Compound  Symmetry  expt.  Functional  Mean atomic volume [Å³/atom]
Ge2N2O  Imm2  Ge2N2O (Cmc21): volume = 13.68 Å³/atom (diffraction)  PBEsol+D3  13.3
SbSeI  Pnma  volume = 31.15 Å³/atom (diffraction)  PBE+D3(BJ)  30.7
YTaMo3W  R3m  -  MACE-MPA-0 (machine-learned potential)  18.4
TiGeSi  C2/c  -  GGA-PBE  15.1